crystal, symmetry, system, method, remark, result, measured
zinc-blende InSb, F-43m, +1.5% biaxial strain in the (111) plane, vdW-DF3-opt1, -, strain energy per atom 3.531 meV atom⁻¹; mean in-plane stress (negative in compression) 1.209 GPa, -
KCuS, P-6m2, -, DFT-LDA, -, conduction-band effective mass 0.15 m_e, -
MoCoRh5Ge, Pmmm, -, DFT (PBEsol), -, density of states within about 0.2 eV of the Fermi energy 0.716 states/eV per atom; Hill-averaged shear modulus GH 128.0 GPa; E_Hill 332.4 GPa; Voigt-Reuss-Hill Poisson ratio ν_VRH 0.298; isotropic aggregate VP 6.196 km/s; polycrystalline transverse sound velocity 3.325 km/s, -
ordered K0.5Na0.5CsSe, P4mm, -, hybrid DFT (HSE06), -, theoretical electronic band gap 2.21 eV, -
Ba2SbNbO6, C2/m, -, hybrid DFT (HSE06), doubtful, conduction-band effective mass 0.50 m_e, -
GaAl2PSb2, P3m1, -, DFT-LDA, -, wavenumber of the lowest-lying optical phonon at the Brillouin zone centre (negative if imaginary) 46.00 1/cm, -
ZrSiC2, P6_3mc, (0001)-plane biaxial strain: -2.25%, PET-OMat-S (machine-learned potential), -, strain energy per atom 12.93 meV atom⁻¹; mean in-plane stress (negative in compression) -7.167 GPa, -
Pt2Au3, R-3m, "+2% biaxial strain in (0001), no Poisson relaxation", MACE-MPA-0 (machine-learned potential), without LO-TO splitting, top zone-centre optical mode 127 1/cm, -
AlSi3C3N, Pm, -, SCAN+rVV10, -, E_f -0.63 eV atom⁻¹, -
ScTaO4, I4_1/a, -, DFT (PBEsol), -, wavenumber of the lowest-lying optical phonon at the Brillouin zone centre (negative if imaginary) 73.50 1/cm; average ε∞ 5.431; static refractive index n(0) averaged over directions 2.330; double refraction (ne − no) -0.111, -
HfSi, F-43m, -, DFT (r2SCAN), -, calculated density 6.200 g/cm3; average distance from each atom to its closest neighbor 2.619 Å; unit-cell parameter a 6.049 Å; shortest interatomic distance involving Hf 2.619 Å, "HfSi (FeB type, Pnma): density 10.27 g/cm³"
Zn4HgTe5, R3m, on the lattice of Cd4HgTe5, DFT (PBEsol), without LO-TO splitting, top zone-centre optical mode 158 1/cm, -
kesterite Ag2ZnSiS4, -, -, PET-OMAD-S (machine-learned potential), -, wavenumber of the lowest-lying optical phonon at the Brillouin zone centre (negative if imaginary) 36.55 1/cm, -
Ti5TaAl2C4, P3m1, -, MS-B86bl, -, density of states within about 0.4 eV of the Fermi energy 0.317 states/eV per atom, -
ZnC4H4SeS3, P1, -, DFT (PBEsol), doubtful, harmonic mean of the directional hole effective masses 2.098 m_e, -
Mn3FeRh2, P4/mmm, -, DFT (r2SCAN), -, calculated density 8.523 g/cm3; average distance from each atom to its closest neighbor 2.612 Å; unit-cell parameter a 2.993 Å; c lattice constant 9.278 Å; mean bond length between the Mn site and its 14 nearest neighbours 2.795 Å, -
HgGa2Se2, R-3m, -, DFT-LDA, -, volume 25.0 Å3/atom, -
rock salt SnSe, -, -, DFT (r2SCAN), -, volume 27.3 Å3/atom, volume 27.27 Å³/atom (diffraction)
PbSnZn2Te4, C2/m, -, DFT (PBEsol), without LO-TO splitting, top zone-centre optical mode 130 1/cm, -
Cs2RbGaF6, R-3, -, hybrid DFT (HSE06), -, theoretical electronic band gap 8.55 eV, -
Li2GeS3, Imm2, -, DFT (r2SCAN), -, E_f -1.03 eV atom⁻¹, -
Au3Cu, I4/mmm, (100)-plane biaxial strain: +2.4%, hybrid DFT (HSE06), -, wavenumber of the lowest-lying optical phonon at the Brillouin zone centre (negative if imaginary) 70.13 1/cm, -
SrSnSb2O8, C2/m, -, SevenNet-l3i5 (machine-learned potential), -, volume 16.4 Å3/atom, -
Rh2Sn3Pb, Fmm2, at p = 12 GPa, WC, -, volume 18.7 Å3/atom, -